First-principles data

[DFT-LDA] Ti2Al2N (R-3m, No. 166): electronic DOS in a window of about ±0.4 eV centered on the Fermi energy = 0.552 states/eV per atom
[HSE06+D3] ordered Hf0.5Ti0.5S2 (P-3m1, No. 164), superlattice with 3/3 periodicity: m_e* = 0.91 m0
[GGA-PBEsol] CaCuAuSn2 (P2/c, No. 13), superlattice with 2/2 periodicity: mean atomic volume = 22 Å3/atom
[r2SCAN meta-GGA] Mg2Ag2AsP (P4mm), 3 + 3 superlattice: formation energy from the elements = -0.3 eV per atom
[r2SCAN meta-GGA] PdNiIn2Bi (P3m1, No. 156): formation energy from the elements = -0.2 eV per atom
[r2SCAN meta-GGA] Fe2Co4AlGa (P4/mmm), 1 + 1 superlattice: formation energy from the elements = -0.3 eV per atom
[optB88-vdW] Pd2AlSn (Pmc2_1, No. 26), superlattice with 1/1 periodicity: electronic DOS in a window of about ±0.4 eV centered on the Fermi energy = 0.281 states/eV per atom
[HSE06 hybrid DFT] chalcopyrite copper aluminum ditelluride: formation energy from the elements = -0.5 eV per atom
[EAM (force field)] Ta4FeCo (I422): mean atomic volume = 16 Å3/atom
[SG4] α′-Ag3In: mean atomic volume = 18 Å3/atom [measured: volume 17.79 Å³/atom (diffraction)]
[DFT-LDA] Mg2Ga2S5, 2D slab, bilayer, 0° twist, S atop S: CBM depth below vacuum = 4.4 eV
[DFT-LDA] CuSF (C2/m): electronic DOS in a window of about ±0.4 eV centered on the Fermi energy = 0.452 states/eV per atom
[r²SCAN-L] Y6ZnCdN2 (P4/mmm), 1 + 1 superlattice: calculated bandgap energy = 0.0 eV
[r2SCAN meta-GGA] Sc2Ti2GaGe (P4mm, No. 99), superlattice with 1/1 periodicity: electronic DOS in a window of about ±0.4 eV centered on the Fermi energy = 0.647 states/eV per atom, spin polarisation of the electronic states near the Fermi level = -3.30 %, maximum atom-resolved spin moment = 0.723 μ_B
[r²SCAN+rVV10] Sr2Au3Al4As (P-4m2, No. 115): electronic DOS in a window of about ±0.4 eV centered on the Fermi energy = 0.410 states/eV per atom
[HSE06 hybrid DFT] Ca2ZrSiO6 (P4/mmm, No. 123), superlattice with 1/1 periodicity: mean atomic volume = 12 Å3/atom
[r2SCAN meta-GGA] Ir4In3Pb3 (P2/c, No. 13), superlattice with 2/2 periodicity: formation energy from the elements = 0.0 eV per atom
[vdW-DF-cx] Mo2Ni3Pt3 (R-3m), 1 + 1 superlattice: electronic DOS in a window of about ±0.4 eV centered on the Fermi energy = 1.323 states/eV per atom, spin polarisation of the electronic states near the Fermi level = 9.47 %
[rigid-ion Morse (force field)] Mg2ZrTiO6 (R3, No. 146), superlattice with 1/1 periodicity: G_Hill = 98.82 GPa, isotropic Young's modulus in the Voigt–Reuss–Hill (VRH) scheme = 253.3 GPa, ω_max(Γ) of the simulation cell = 846.7 cm-1, Poisson's ratio (Hill) = 0.282, polycrystalline P-wave velocity = 8.713 km s⁻¹, transverse acoustic velocity v_T in polycrystalline form = 4.803 km s⁻¹
[PBEsol+DMFT] Zr2PtCo3Si4 (P-4m2): largest long-lived d-shell local moment in the paramagnetic state = 0.175 μ_B, largest instantaneous d-shell magnetic moment = 1.401 μ_B, mass enhancement m*/m = 1.171
[r2SCAN meta-GGA] Ta6GaPt (Pm-3, No. 200): mean atomic volume = 17 Å3/atom
[r2SCAN meta-GGA] Zr2TaAu (P4/mmm): ρ = 11.61 g/cm³, average nearest-neighbor distance = 2.955 Å, a = 3.407 Å, unit-cell parameter c = 6.907 Å, mean separation ⟨d⟩ between tantalum and its 8 closest neighbors = 2.947 Å
[mBEEF] CoSiGe (P4/nbm, No. 125), superlattice with 2/2 periodicity: electronic DOS in a window of about ±0.4 eV centered on the Fermi energy = 0.368 states/eV per atom
[r²SCAN+D3(BJ)] ordered InSe0.5S0.5, 2D slab (remark: doubtful): CBM depth below vacuum = 4.2 eV
[r2SCAN meta-GGA] LaGaTeSe (Pm), 2 + 2 superlattice: calculated bandgap energy = 1.6 eV
[r2SCAN meta-GGA] Ni2BC (C2/m), 2 + 2 superlattice: elastic-constant Debye temperature T_D = 544.0 K
[r2SCAN meta-GGA] Ni4SnBiSb2 (Pmm2, No. 25), superlattice with 1/1 periodicity: electronic DOS in a window of about ±0.4 eV centered on the Fermi energy = 0.515 states/eV per atom
[HSE06 hybrid DFT] Fe4Ti2SiGe (P4/mmm, No. 123), superlattice with 1/1 periodicity: formation energy from the elements = -0.2 eV per atom
[MS1] 1T-VSeS (P3m1, No. 156), superlattice with 1/1 periodicity: calculated bandgap energy = 0.0 eV
[DFT-LDA] Ag2InGaO4 (P2/m, No. 10), superlattice with 1/1 periodicity: m_e* = 0.30 m0
[r2SCAN meta-GGA] MnCrB4 (P6/mmm), 2 + 2 superlattice (remark: doubtful): bulk modulus B_0 = 216 GPa
[EV93] LaCoBi2 (P4/nmm, No. 129): electronic DOS in a window of about ±0.4 eV centered on the Fermi energy = 0.637 states/eV per atom, spin polarisation of the electronic states near the Fermi level = -13.17 %, maximum atom-resolved spin moment = 1.110 μ_B